Calculated properties

According to DFT (LDA), orthorhombic Ca₂MgRu₂ [Immm] has a mean density of states in a window of roughly ±0.2 eV centred on E_F of 0.359 states/eV per atom.

At the SCAN level, Cu2STe [P-4m2] shows a mean density of states in a window of roughly ±0.2 eV centred on E_F of 0.577 states/eV per atom and a mean carrier speed at the Fermi energy of 4.970 10⁵ m/s.

At the DFT-HSE06 level, tetragonal Pd₂Cu₂InSn [I4mm] shows a calculated bandgap of 0.00 eV.

At the DFT-PBEsol level, tetragonal CsLiSe [P4/nmm] shows a c13 of 13.91 GPa, a c33 of 28.35 GPa, a c44 of 10.70 GPa, a ν (Hill average) of 0.240, a longitudinal sound velocity v_l (polycrystalline) of 2.958 km s⁻¹ and an isotropic aggregate V_S of 1.730 km s⁻¹.

At the DFT-PBEsol level, calcite-type NaNO₃ (remark: without LO-TO splitting) shows a highest Γ-point phonon frequency of 1388 cm-1. In experiments on NaNO3 (R-3c), the highest zone-centre phonon is 1384 cm⁻¹ (powder, film, micro-Raman).

According to PET-OMat-S (machine-learned potential), tetragonal BaCuSiGe₂ [I4mm] has a G_Hill of 34.59 GPa, a Young's modulus (Voigt–Reuss–Hill average) of 88.00 GPa, a c11 of 98.86 GPa, a c12 of 52.76 GPa, a c13 of 44.48 GPa and a c33 of 98.34 GPa.

According to PET-OMAD-S (machine-learned potential), cubic PdIn₂ [Fm3̄m] has a lowest zone-center optical phonon frequency (negative if imaginary) of 127.4 cm-1.

According to DFT-r2SCAN, rhombohedral ordered InP₀.₈₇₅As₀.₁₂₅ [R3m] has a ΔH_f of -0.38 eV per atom.